DFT results

We ran r2SCAN+rVV10 on W4S3Se2Te3 (Pm) (+3% biaxial strain parallel to (001), zero out-of-plane strain) and found that its theoretical energy band gap is 0.00 eV.
When alpha-quartz SiO2 (P3221) is calculated with r²SCAN, the theoretical energy band gap is 6.60 eV. Measurements on SiO2 (P3221) find a band gap of 9.0 eV (quartz, approximate).
When CdSnPbSe3 (I4mm) (pressurized to 8 GPa) is calculated with r²SCAN, the theoretical energy band gap is 0.00 eV.
When TaZrC2 (R-3m) (+2.4% [0001] uniaxial strain) is calculated with r2SCAN+rVV10, the theoretical energy band gap is 0.00 eV.
When NbTaK2O6 (Amm2) is calculated with LAK, the theoretical energy band gap is 2.46 eV. Experimentally, KTa0.5Nb0.5O3 (alloy) has a band gap of 3.6 eV.
We ran vdW-DF-cx on zirconium silicate (Cmmm) and found that its theoretical energy band gap is 1.33 eV. In the lab, ZrSiO4 (body-centred tetragonal, I41/amd) shows a band gap of 6.5 eV (approximate experimental value).
When PbGeCO6 (P2) (pressurized to 7.5 GPa) is calculated with HSE, the theoretical energy band gap is 2.37 eV.
We ran r2SCAN+D3(BJ) on β-lutetium borate (-1% (0001) biaxial strain) and found that its theoretical energy band gap is 5.63 eV.
We ran rev-vdW-DF2 on post-perovskite PtCaO3 (pressurized to 4 GPa) and found that its theoretical energy band gap is 1.20 eV.
When a sheet of MnGaAlS4 (+3% uniaxial strain in its plane, at right angles to a shortest lattice vector) is calculated with GGA-PBE, the theoretical energy band gap is 0.00 eV.
We ran DFT-LDA on AuSe2NbO7 (Cmcm) (at the lattice parameters of AgSe2NbO7) and found that its theoretical energy band gap is 0.64 eV.
When ZrHf3O8 (Pmm2) (pressurized to 2 GPa) is calculated with HSE06@PBE, the theoretical energy band gap is 6.39 eV.
When InLiCs2Cl6 (R-3m) is calculated with r²SCAN, the theoretical energy band gap is 3.98 eV.
When bismuth scandate (R3c) is calculated with HSE, the theoretical energy band gap is 4.20 eV.
We ran GGA-PBEsol on MnGeO3 (R3c) (at 2.5 GPa) (remark: not the ground state) and found that its theoretical energy band gap is 0.00 eV.
We ran PBEsol+SOC on MoNbW2Ge2Si6 (Pm) and found that its theoretical energy band gap is 0.00 eV.
When Al2In4P3Sb3 (Cm) is calculated with r²SCAN, the theoretical energy band gap is 0.32 eV.
We ran PBE0@PBE on AgLiF2 (R-3m) (-1% [1-100] uniaxial strain) and found that its theoretical energy band gap is 3.94 eV.
When Cr3WO12 (Pm) (+1.2% (001) biaxial strain) is calculated with rev-vdW-DF2, the theoretical energy band gap is 1.04 eV.
When NaCuSe (P4/nmm) is calculated with HSE, the theoretical energy band gap is 1.26 eV.
When Ni2Co2Fe3Mn (Fmmm) (+2% (001) biaxial strain) is calculated with r²SCAN, the theoretical energy band gap is 0.00 eV.
When MoWS4 (P-6m2) is calculated with HSE06@PBE, the theoretical energy band gap is 1.45 eV. Experiment gives MoWS4 (alloy, P63/mmc) a band gap of 1.4 eV (photoluminescence at ambient conditions).
We ran HSE06@PBE on Si2GeO6 (C2) and found that its theoretical energy band gap is 6.49 eV.
When Ag3Cu3SnGe (Pmm2) (on the lattice of Ag3Cu3SnSb) is calculated with GGA-PBE, the theoretical energy band gap is 0.00 eV.